Simulation summary

CdBe2S2Se (space group R3m) / HSE06 / calculated smallest direct gap 2.038 eV
WSSe (space group P3m1), biaxially strained by +1.5% in the (0001) plane, cell otherwise fixed / HSE06+D3 / calculated band gap 0.82 eV; vs observed: WSSe (R3m): optical gap = 1.77 eV (film, 1 layer, 295 K, micro-photoluminescence peak)